Simulation summary

With r²SCAN+rVV10, we obtain for a (11-1)-oriented surface of CaBiO$_3$ (P2$_1$/c, No. 14) an E$_{surf}$ of 1.0 J m⁻².
Calculations on NiZn$_4$ (P2$_1$3, No. 198) (spin-orbit: if heavy) with phonons alone in r²SCAN, at 300 K yield a phonon contribution to the electrical resistivity at 300 K of 14.32 uOhm cm and a r2SCAN electron mean free path at 300 K, including any spin-orbit correction of 13.0 nm.
With Meep, on r²SCAN with the gap of HSE06, we obtain for strontium zinc oxide (Pnma, No. 62) (gap: HSE06, wavelength: 2000, pitch: 899, height: 1600) an efficiency of one zone of a flat lens at a wavelength of 2000 nm of 43.8 %.
With isotropic Eliashberg theory in r²SCAN, we obtain for YNiC$_2$ (Amm2, No. 38) a superconducting critical temperature T$_c$ from the isotropic Eliashberg equations of 2.1 K.
With G0W0@r²SCAN, we obtain for Ta5Ga2C3 (R-3m) (start: r²SCAN) a G0W0 quasiparticle lifetime of electrons 2 eV above the Fermi level of 9.8 fs, an inelastic mean free path (IMFP) of 2 eV electrons from G₀W₀ of 3.5 nm, a quasihole lifetime at 2 eV from one-shot GW of 12.7 fs, a G0W0 hole inelastic mean free path at 2 eV of 5.0 nm and an inelastic mean free path (IMFP) of 5 eV electrons from G₀W₀ of 0.7 nm.
With r²SCAN+rVV10, we obtain for the (010) surface of Ag3SbSe4 (Pmn21) an E$_{surf}$ of 0.2 J m⁻².
Calculations on 2H-NbSe2 (P63/mmc) with DFT (r2SCAN) yield a photon-energy span of the hyperbolic band of 0.09 eV, a chroma of 10, a L* colour parameter of 64, a redness (a*) of 0.00, a CIE 1976 colour parameter b* of -10 and a minimum plasma frequency over polarization directions of 1.07 eV.
Calculations on Zr$_3$SnO$_8$ (P-43m, No. 215) with DD-r²SCANH with spin-orbit coupling yield a theoretical energy gap of 6.4 eV.
With hybrid DFT (HSE06), we obtain for HfTi3Sn4O12 (I4mm) a formation energy from the elements of -2.4 eV per atom.
Calculations on Zr$_2$NiP (P2$_1$/m, No. 11) with DFT (r2SCAN) yield a plasma frequency anisotropy ω$_p$,mid/ω$_p$,max along the principal axes of 0.66, a total solar absorptance of a smooth, flat surface of 49 %, a visible light transmittance of a film 10 nm thick of 32 %, a negative of the ratio of the real to the imaginary part of the permittivity at 633 nm of 0.00, a reflectance at 633 nm of 46 % and a polarization contrast in reflectance at 633 nm of 5 points.
Calculations on TiNi$_4$P$_2$ (P4$_2$/mnm, No. 136) with DFT (r2SCAN) yield a G-modulus of 78 GPa and a Young's modulus of 209 GPa.
With r²SCAN+rVV10, we obtain for NaInS$_2$ (R-3m, No. 166) an atomic volume of 21 A^3/atom. As measured, it has a volume of 20.76 Å³/atom (diffraction).
With r²SCAN+rVV10, we obtain for Ba$_2$Ag$_2$HfSe$_5$ (C2/m, No. 12) a net magnetization of 0.0 Bohr magnetons per atom.
With hybrid DFT (HSE06), we obtain for GeSb$_2$O$_5$ (Cmc2$_1$, No. 36) an atomic volume of 15 A^3/atom.
With r²SCAN's bands fitted to HSE06's (with spin-orbit coupling), we obtain for CuGaSiSe$_4$ (I-4, No. 82) an E$_{CBM}$ − E$_{VBM}$ of the bands used (HSE06+SOC) of 2.57 eV.
With DFT (r2SCAN), we obtain for BaGeTeO6 (P-6c2) a highest zone-centre vibrational wavenumber excluding the longitudinal-optical (LO) shift of 734 1/cm, a Raman shift of the strongest line from 120 to 400 cm⁻¹ of 216 1/cm, a dS/dΩ of the strongest Raman line within 120–400 cm⁻¹ of 16.5 10⁻⁹ per cm and steradian, an area of the dominant Raman band in the 120–400 cm⁻¹ window normalised to the whole-spectrum area of 5 % and a Raman efficiency summed over all non-longitudinal modes between 120 and 400 cm⁻¹ of 37.5 10⁻⁹ per cm and steradian.